DFT results

We ran strained cells' stresses (r2SCAN+rVV10) on Sn2P2Se6 [Pc] and found that its longitudinal modulus, as AMSET was given it is 40 GPa.
When black dioptase (CuSiO3) is calculated with r2SCAN+U, the magnetic moment is 0.00 μB per atom.
When Cu2BeGeTe4 [I-4] is calculated with r2SCAN+rVV10, the bulk modulus is 60 GPa.
When Fe4Ir [R-3m] is calculated with r2SCAN+rVV10, the width of the hyperbolic range of photon energy is 0.00 eV, the chroma C* is 8, the lightness L* is 80, the redness a* is 0.00, the yellowness b* is 8 and the least plasma energy over polarisations is 4.84 eV.
When cubic perovskite KNbO3 is calculated with B3LYP, the volume is 12.9 Å³ per atom. As measured, KNbO3 (P4mm) has a volume of 12.98 Å³/atom (diffraction).
We ran r2SCAN+U on delafossite CuFeO2 and found that its free path beyond which half of the heat is carried at 300 K by the Boltzmann equation in r2SCAN+U is 86.9 nm and its share of the heat-carrying phonons' scattering that is by four-phonon collisions at 300 K by the Boltzmann equation in r2SCAN+U is 18.5 %.
We ran r2SCAN on MnFe3 [Pm-3n] and found that its shear modulus is 93 GPa and its Young's modulus is 227 GPa.
When TiSBr [Pmmn] is calculated with r2SCAN+D4, the share of sunlight that a flat surface absorbs is 68 %.
When Ti3SiN2 [P6_3/mmc] is calculated with r2SCAN, the magnetic moment is 0.00 μB per atom.
We ran r2SCAN on Pr2SbO2 [I4/mmm] and found that its least plasma energy over polarisations is 0.23 eV, its ratio of the second-greatest to the greatest of the three principal plasma energies is 1, its share of sunlight that a flat surface absorbs is 52 %, its transmittance of daylight through a film 200 nm thick is 60 %, its plasmonic quality −ε1/ε2 at 555 nm is 0.00 and its reflectance at 555 nm is 8 %.
We ran HSE06 on Pb2O(SO4) [C2/m] and found that its calculated band gap is 4.44 eV.
When defect chalcopyrite CdGa2S4 [I-4] is calculated with ensemble Monte Carlo (on r2SCAN's valleys corrected by HSE06), the mean velocity of electrons over their first 50 nm at 100 kV/cm is 1.79 10⁷ cm/s and the drift velocity of electrons at 100 kV/cm is 1.67 10⁷ cm/s.
When La2ZnO4 [Cmce] is calculated with r2SCAN, the bulk modulus is 135 GPa.
We ran r2SCAN on SrZr5O11 [Cmcm] and found that its volume is 14.8 Å³ per atom.
We ran HSE06 with spin-orbit coupling where it matters, at 300 K on CaAgInSe3 [Cm] and found that its density-of-states mass of the holes in HSE06 is 2.76 mₑ.
We ran r2SCAN, of the electrons alone, at long wavelengths on AgGaTe2 [I-42d] and found that its birefringence is 0.025 and its refractive index is 3.150. Experimentally, it has a size of the birefringence of 0.038 (at 1300 nm) and a refractive index of 3 (infrared refractive index).
We ran r2SCAN on the (112) surface of Cd2GeS4 [I-4] and found that its surface energy is 0.52 J/m².
When the (021) surface of gasparite-(La) (LaAsO4) is calculated with r2SCAN, the surface energy is 0.72 J/m².
When Tc2Al [I4/mmm] is calculated with PBEsol, the volume is 13.8 Å³ per atom.
When Ta4NiAl(310) surface [P4/mcc] (spin polarization neglected) is calculated with r2SCAN, the surface energy is 2.94 J/m².
We ran anisotropic Eliashberg theory in r2SCAN on ScCuGa5 [P4/mmm] and found that its superconducting temperature by anisotropic Eliashberg theory in r2SCAN is 2.4 K.
When Sr3ThSe7 [Imm2] is calculated with r2SCAN+rVV10, the density is 5.48 g/cm³, the energy above competing phases is 30 meV/atom and the cohesive energy is 4.67 eV/atom.
We ran r2SCAN on Ta6AgAu [Pm-3] and found that its formation energy is 0.10 eV per atom.
When YTiSi [P4/nmm] is calculated with r2SCAN, the largest atomic moment is 0.70 μB, the magnetisation is 0.09 T, the size of the spin polarisation at Fermi level is 31 % and the lead of parallel spins over the best other order is 38 meV per magnetic atom.